DFT results

PET-OMat-S (machine-learned potential) run on CdHgZn₂S₄ [Ama2, #40] finished: cell volume per atom = 23.2 Å³/atom
DFT (r2SCAN) run on CrFe2Ni5 [I4/mmm], -3% biaxial strain in the (001) plane (remark: doubtful: it relaxed to a cell whose proportions differ from the given one's by over 8%) finished: cell volume per atom = 11.2 Å³/atom
PET-OMAD-S (machine-learned potential) run on Rb₂CaPbBr₆ [Fm3̄m, #225] finished: cell volume per atom = 38.1 Å³/atom
DFT (PBEsol) run on NiZn2Cu5 [Pmmm] finished: cell volume per atom = 11.7 Å³/atom
PET-OMat-S (machine-learned potential) run on Rb₂SnH₅F [I4mm, #107], +2.25% uniaxial strain along [100] finished: cell volume per atom = 18.7 Å³/atom
DFT (PBEsol) run on Ag₄InGa [Cmcm, #63], -0.5% biaxial strain in the (100) plane finished: cell volume per atom = 17.4 Å³/atom
MACE-MPA-0 (machine-learned potential) run on Pt₂CoAl₃ [P4/mmm, #123] finished: cell volume per atom = 13.6 Å³/atom
r2SCAN+D3(BJ) run on BrI [P6₃/mmc, #194] finished: cell volume per atom = 48.6 Å³/atom
PET-OMat-S (machine-learned potential) run on TiTaCr₂N₄ [Pmm2, #25], at 4.5 GPa finished: cell volume per atom = 9.2 Å³/atom
rVV10 run on Ta₃ReS₆Se₂ [Imm2, #44] finished: cell volume per atom = 20.2 Å³/atom
rVV10 run on VSnPtSe₆ [Cm, #8], spins alternating (001) planes finished: cell volume per atom = 23.4 Å³/atom
PET-MAD-S 1.6 (machine-learned potential) run on RaSiCl6 [R-3] finished: cell volume per atom = 25.3 Å³/atom
DFT (PBEsol) run on In2Al2NP3 [Pmm2] finished: cell volume per atom = 19.8 Å³/atom
EAM (force field) run on TiTa2Mo5 [I4/mmm] finished: cell volume per atom = 16.3 Å³/atom
OFR2 run on AuGeSb [F4̄3m, #216] finished: cell volume per atom = 22.9 Å³/atom
DFT (PBEsol) run on BaPtCdGa₂ [I4̄m2, #119] finished: cell volume per atom = 22.4 Å³/atom
DFT (PBEsol) run on BaCo₃Ni₂ [P6/mmm, #191] finished: cell volume per atom = 14.5 Å³/atom
DFT-LDA run on Li₅SbO₄ [C2/m, #12] finished: cell volume per atom = 10.9 Å³/atom
BEEF-vdW run on Hf₃Pb [Cmcm, #63] (remark: doubtful) finished: cell volume per atom = 22.5 Å³/atom
DFT (PBEsol) run on Eu₃HgSTe₃ [R3m, #160] finished: cell volume per atom = 29.3 Å³/atom
PET-OMat-S (machine-learned potential) run on scheelite-type BaMoO4 [I41/a], -1.5% biaxial strain in the (001) plane finished: cell volume per atom = 17.2 Å³/atom [experiment: unstrained BaMoO4 (I41/a): volume 16.67 Å³/atom (298 K, diffraction)]
SevenNet-0 (machine-learned potential) run on ScFeSb [P63mc] (remark: doubtful: it relaxed to a cell whose proportions differ from the given one's by over 8%) finished: cell volume per atom = 18.5 Å³/atom
DFT (PBEsol) run on CoIn₃ [P4₂/mnm, #136], -0.8% biaxial strain in the (100) plane finished: cell volume per atom = 19.9 Å³/atom [experiment: unstrained CoIn3 (P42/mnm): volume 20.70 Å³/atom (diffraction)]
PET-OMat-S (machine-learned potential) run on InGaAl₄P₂As₄ [C2/m, #12] finished: cell volume per atom = 18.8 Å³/atom
SCAN run on LuSbO₄ [I4₁/amd, #141] finished: cell volume per atom = 14.0 Å³/atom
DFT (r2SCAN) run on PtRhCo₈ [P4/m, #83], +3% biaxial strain in the (001) plane finished: cell volume per atom = 11.9 Å³/atom
PET-OMat-S (machine-learned potential) run on Hf3NbZn8 [P3m1] finished: cell volume per atom = 16.2 Å³/atom
DFT (r2SCAN) run on Ru₂Al₃Ga [C2, #5] finished: cell volume per atom = 13.8 Å³/atom
r2SCAN+D3(BJ) run on TiPtSe₂Te₂ [P3m1, #156], -3% uniaxial strain along [1-100] finished: cell volume per atom = 24.5 Å³/atom
DFT (r2SCAN) run on Cu₂CdGeS₂Te₂ [Ama2, #40], +1.6% biaxial strain in the (100) plane finished: cell volume per atom = 24.5 Å³/atom
MACE-MPA-0 (machine-learned potential) run on Pd2In3 [P-3m1] finished: cell volume per atom = 20.6 Å³/atom
DFT (PBEsol) run on GaAlNSb [P3m1, #156] finished: cell volume per atom = 18.6 Å³/atom